Calculated properties

When WHfN2 (P-6, No. 174) ((0001) biaxial strain, ε = +2.25%) is calculated with r2SCAN, the average DOS within approximately ±0.4 eV of the Fermi level is 0.153 states/eV per atom, the strain energy is 22.57 meV per atom and the average in-plane stress (tensile positive) is 13.84 GPa. We ran PBEsol on Ti3Ta3Al2C4 (P3m1) (+1% biaxial strain in the (10-10) plane, other dimensions held) and found that its average DOS within approximately ±0.4 eV of the Fermi level is 0.314 states/eV per atom, its strain energy is 4.003 meV per atom and its average in-plane stress (tensile positive) is 4.704 GPa. We ran r2SCAN on Zr2CO (Fd-3m, No. 227) and found that its average DOS within approximately ±0.4 eV of the Fermi level is 0.267 states/eV per atom. When AlTa3C2 (P6_3/mmc, No. 194) is calculated with r²SCAN+rVV10, the average DOS within approximately ±0.4 eV of the Fermi level is 0.171 states/eV per atom. When Ti3MoSi8 (C222) (-0.5% biaxial strain in the (001) plane) is calculated with PBE, the average DOS within approximately ±0.4 eV of the Fermi level is 0.319 states/eV per atom. When RuCa2O4 (Cmce, No. 64) (+2% biaxial (001) strain at constant perpendicular cell length) is calculated with r2SCAN, the average DOS within approximately ±0.4 eV of the Fermi level is 0.222 states/eV per atom, the spin polarization P close to the Fermi level is -85.32 %, the maximum site-projected spin moment is 1.461 Bohr magnetons, the strain energy is 10.09 meV per atom and the average in-plane stress (tensile positive) is 6.550 GPa. Measurements on RuCa2O4 (Pbca) find an ordered moment of 1.3 μB (for Ru, by neutron diffraction, on a powder). When W2MoReS8 (P-6m2) is calculated with PBE+D3(BJ), the average DOS within approximately ±0.4 eV of the Fermi level is 0.254 states/eV per atom. When CdTe5 (Pmna, No. 53) is calculated with r²SCAN+D3(BJ)-ATM, the average DOS within approximately ±0.4 eV of the Fermi level is 0.482 states/eV per atom. When Co3NiLi2O8 (R3m, No. 160) (at a pressure of 4.5 GPa) is calculated with PBE, the average DOS within approximately ±0.4 eV of the Fermi level is 0.564 states/eV per atom, the spin polarization P close to the Fermi level is 19.16 % and the maximum site-projected spin moment is 1.504 Bohr magnetons. When Fe (Im-3m, No. 229) (ferromagnetic order) is calculated with rSCAN, the average DOS within approximately ±0.4 eV of the Fermi level is 0.608 states/eV per atom, the spin polarization P close to the Fermi level is -58.61 % and the maximum site-projected spin moment is 2.737 Bohr magnetons. Experimentally, Fe (bcc, Im-3m) has an ordered moment of 2.22 μB (for Fe, polarised neutron diffraction). We ran r2SCAN on Ni3IrSi8 (R-3m, No. 166) ((0001) biaxial strain, ε = +2.4%) and found that its average DOS within approximately ±0.4 eV of the Fermi level is 0.243 states/eV per atom, its strain energy is 15.23 meV per atom and its average in-plane stress (tensile positive) is 7.407 GPa. We ran PBE+D3(BJ) on Sn2S2SeTe (P3m1, No. 156) (-1% [0001] uniaxial strain) and found that its average DOS within approximately ±0.4 eV of the Fermi level is 0.262 states/eV per atom, its strain energy is 0.276 meV per atom and its stress along the uniaxial loading direction (positive for tension) is -0.295 GPa. We ran r2SCAN on ZrSn3S6Te2 (Cm) and found that its average DOS within approximately ±0.4 eV of the Fermi level is 0.178 states/eV per atom. We ran r2SCAN on HfWAl2N4 (P3m1, No. 156) (cell parameters taken from Cr2WHfN4) and found that its average DOS within approximately ±0.4 eV of the Fermi level is 0.210 states/eV per atom. We ran PBE on SnPb2Se3 (Pmmm, No. 47) (at a pressure of 3 GPa) and found that its average DOS within approximately ±0.4 eV of the Fermi level is 0.388 states/eV per atom. We ran PBEsol on Nb3TaO8 (C2/m, No. 12) (at a pressure of 15 GPa) and found that its average DOS within approximately ±0.4 eV of the Fermi level is 0.402 states/eV per atom. When Sn4Cu4AgAu3 (Amm2, No. 38) is calculated with PBE, the average DOS within approximately ±0.4 eV of the Fermi level is 0.317 states/eV per atom. When Rh3Te8 (R-3, No. 148) (-2.25% [1-100] uniaxial strain) is calculated with PW91, the average DOS within approximately ±0.4 eV of the Fermi level is 0.330 states/eV per atom, the strain energy is 3.970 meV per atom and the stress along the uniaxial loading direction (positive for tension) is -2.241 GPa. When EuCo2Al9 (P6/mmm) is calculated with PBEsol (remark: doubtful), the average DOS within approximately ±0.4 eV of the Fermi level is 0.459 states/eV per atom and the spin polarization P close to the Fermi level is 52.44 %. When TaSiCSn (Cm, No. 8) (at a pressure of 0.5 GPa) is calculated with r2SCAN, the average DOS within approximately ±0.4 eV of the Fermi level is 0.309 states/eV per atom. When Fe3LaSi2 (P6/mmm, No. 191) (spin polarization neglected) is calculated with LDA (remark: doubtful), the average DOS within approximately ±0.4 eV of the Fermi level is 1.446 states/eV per atom. When Cr3NbC4 (C2/m, No. 12) (alternating spin-up and spin-down (010) planes) is calculated with PBE, the average DOS within approximately ±0.4 eV of the Fermi level is 0.751 states/eV per atom, the maximum site-projected spin moment is 1.585 Bohr magnetons and the energy relative to the FM-initialized state is 17.08 meV per Cr atom. We ran LDA on TaVN2 (P-6m2) (P-6m2 order with 100% unlike pairs) and found that its average DOS within approximately ±0.4 eV of the Fermi level is 0.591 states/eV per atom. We ran optB88-vdW on MoW2TiS8 (P3m1, No. 156) (-3% [11-20] uniaxial strain) (remark: doubtful: the average over energy may be far from the value at the Fermi level itself, and can even change the other way) and found that its average DOS within approximately ±0.4 eV of the Fermi level is 0.137 states/eV per atom. When orthorhombic VYO3 (initial structure: Pnma) is calculated with r2SCAN, the average DOS within approximately ±0.4 eV of the Fermi level is 0.341 states/eV per atom, the spin polarization P close to the Fermi level is 99.99 % and the maximum site-projected spin moment is 1.824 Bohr magnetons. Experimentally, it has an ordered moment of 1.72 μB (low-temperature perovskite phase (below 75 K), single crystal, for V, neutron diffraction magnetic refinement). We ran r²SCAN+rVV10 on Mo4HfZrN6 (P-3m1, No. 164) and found that its average DOS within approximately ±0.4 eV of the Fermi level is 0.327 states/eV per atom. When RuSrO3 (P4/mmm, No. 123) is calculated with LDA, the average DOS within approximately ±0.4 eV of the Fermi level is 0.787 states/eV per atom and the maximum site-projected spin moment is 0.001 Bohr magnetons. Measurements on RuSrO3 (perovskite, Pnma) find an ordered moment of 1.4 μB (for Ru, neutron diffraction). We ran LDA on Al3B5As8 (Cm) (+2% biaxial strain in the (010) plane) and found that its average DOS within approximately ±0.4 eV of the Fermi level is 0.155 states/eV per atom, its strain energy is 7.131 meV per atom and its average in-plane stress (tensile positive) is 3.375 GPa. When Mn2Ta Laves phase ((10-10) biaxial strain, ε = -3%) is calculated with PBEsol, the average DOS within approximately ±0.4 eV of the Fermi level is 1.358 states/eV per atom, the maximum site-projected spin moment is 0.001 Bohr magnetons, the strain energy is 29.59 meV per atom and the average in-plane stress (tensile positive) is -12.95 GPa. When NbV3O8 (Immm) is calculated with LAK, the average DOS within approximately ±0.4 eV of the Fermi level is 0.349 states/eV per atom, the spin polarization P close to the Fermi level is 99.89 % and the maximum site-projected spin moment is 1.410 Bohr magnetons. When Ni9LaMg2 (R-3m, No. 166) (+1% biaxial (0001) strain at constant perpendicular cell length) is calculated with optB88-vdW, the average DOS within approximately ±0.4 eV of the Fermi level is 1.012 states/eV per atom and the maximum site-projected spin moment is 0.238 Bohr magnetons. When SrScCu10 (P6/mmm) (at 16 GPa) is calculated with r2SCAN, the average DOS within approximately ±0.4 eV of the Fermi level is 0.435 states/eV per atom.